CoO4Sb (No. 119), under biaxial strain of +1.6% in the (100) plane, other dimensions fixed by PBE → computed bandgap energy 0.00 eV
LiMg14O16Sb (No. 123), biaxial ε∥ = +0.75%, (110) plane by PBEsol → computed smallest valence-to-conduction band gap at the same k-point 1.458 eV
Zn2GeSiN4 (Pc) by SevenNet-0 (machine-learned potential) → polycrystalline shear modulus in the Voigt-Reuss-Hill approximation 91.69 GPa, VRH Young's modulus 234.4 GPa, Poisson's ratio (Voigt–Reuss–Hill average) 0.279, aggregate compressional wave velocity VP 7.467 km/s, S-wave velocity of the polycrystalline material 4.137 km/s, elastic Debye temperature θD 614.4 K
CdAl2Se4 (Fd-3m), on the lattice of CdCr2Se4 by r2SCAN → polycrystalline shear modulus in the Voigt-Reuss-Hill approximation 29.24 GPa, VRH Young's modulus 77.80 GPa, elastic stiffness c11 95.06 GPa, elastic stiffness c12 67.05 GPa, elastic stiffness c44 47.64 GPa
GdCo9Cd2 (R-3m) by PBE+U → cell volume per atom 13.9 Å3/atom
SZO (No. 38) by CHGNet 0.3.0 (machine-learned potential) → cell volume per atom 14.9 Å3/atom [measured: SrZrO3 (Pnma): volume 13.79 Å³/atom (diffraction)]
intermetallic HfTa2W2Cr (No. 12), at the lattice parameters of TiTa2W2Cr by PBEsol → average nearest-neighbour interatomic distance 2.670 Å, average distance from the Hf site to its 6 nearest neighbors 2.579 Å
Ge2Se2SnTe (No. 156) by r2SCAN → computed smallest valence-to-conduction band gap at the same k-point 0.451 eV
gallium aluminum arsenide (Ga3Al5As8) (No. 156) by PBE0@PBE → computed smallest valence-to-conduction band gap at the same k-point 2.318 eV
Mg5ZnS6 (C2/m), +1% uniaxial strain along [100] by r2SCAN → cell volume per atom 17.4 Å3/atom
LaSc2AlN4 (I-4m2) by PBE → cell volume per atom 13.0 Å3/atom
SSeSn, nanosheet by r2SCAN → cell parameter a 3.754 Å, average nearest-neighbour interatomic distance 2.632 Å, vertical height h between the lowest and highest atoms 3.036 Å
double perovskite cesium silver indium bromide by HSE06 → computed bandgap energy 1.33 eV [measured: optical gap 2.36 eV (powder, diffuse reflectance)]
Mo2SSe2Te, nanosheet, both in-plane lattice constants changed by +3% by vdW-DF-cx → work function 5.28 eV
As2Ga3InP2 (No. 25) by BLYP → direction-averaged hole mass mh (harmonic mean) 0.119 m₀
Se2Te3Zn5 (No. 12) by PBE → DOS near EF (about ±0.2 eV) 0.401 states/eV per atom
PdSe2 (Pa-3), -1.5% biaxial strain in the (111) plane by MACE-MPA-0 (machine-learned potential) → E_strained − E_unstrained 3.077 meV/atom, mean in-plane stress σ∥ (positive = tensile) -1.652 GPa
MgCdZnS3 (P3m1) by SevenNet-l3i5 (machine-learned potential) → polycrystalline shear modulus in the Voigt-Reuss-Hill approximation 18.95 GPa, VRH Young's modulus 51.24 GPa, elastic stiffness c11 86.56 GPa, elastic stiffness c12 43.33 GPa, elastic stiffness c13 39.96 GPa, elastic stiffness c33 100.3 GPa
tungsten molybdenum selenide (WMoSe4) (No. 187) by optB88-vdW → heat of formation -0.60 eV atom⁻¹
hafnium zirconium sulfide (HfZrS4) (No. 10), under biaxial strain of +2% in the (100) plane, other dimensions fixed by PBE → direction-averaged hole mass mh (harmonic mean) 0.713 m₀
palladium platinum germanide (PdPtGe2) (No. 99), input geometry: Pmm2, No. 25 by PBEsol → DOS(EF) 0.157 states/eV per atom, Fermi velocity averaged over the Fermi surface 9.626 10⁵ m/s, E − E(P4mm) 0.00 meV/atom
tin cadmium telluride (SnCdTe2) (No. 123) by PBEsol+D3(BJ) → DOS near EF (about ±0.2 eV) 0.233 states/eV per atom, Fermi velocity averaged over the Fermi surface 6.887 10⁵ m/s
TlGaS2, sheet, -1% biaxial strain in its plane by HSE06@PBE (remark: doubtful) → E_vac − E_VBM 7.01 eV
Ga3PAs2 (Cc), +1.5% biaxial strain in the (010) plane by GFN1-xTB (tight binding) → E_strained − E_unstrained 3.825 meV/atom, mean in-plane stress σ∥ (positive = tensile) 1.743 GPa
Ta2B (I4/mcm) by revTPSS (remark: doubtful: it includes the strain energy of another functional's geometry) → heat of formation -0.59 eV atom⁻¹
PbH2 (Pnma) by PBEsol → cell volume per atom 15.5 Å3/atom
zirconium titanate (No. 65), biaxial ε∥ = +1.2%, (001) plane by vdW-DF-cx → computed bandgap energy 2.14 eV [measured: unstrained ZrTiO4 (alloy, Pbcn): band gap 3.65 eV (diffuse reflectance at room temperature)]
NbSbTe4 (No. 187), under uniaxial strain of +2.4% in the [1-100] direction by LDA → cell volume per atom 27.4 Å3/atom
AsGa3P2 (No. 8) by LDA → cell volume per atom 20.5 Å3/atom
calcium titanium manganese oxide (Ca2TiMnO6) (No. 225), at the lattice parameters of Sr2TiMnO6 by HSE06 → magnetization M 0.30 Bohr magnetons per atom
CdZnTe2 (P3m1), +3% biaxial strain in the (0001) plane, other dimensions held by HSE06 → computed smallest valence-to-conduction band gap at the same k-point 1.540 eV
yttrium scandium indium nitride (YScInN3) (No. 156), shear strain of +1.2% between the [11-20] and [0001] directions by PBE (remark: doubtful) → direction-averaged hole mass mh (harmonic mean) 0.536 m₀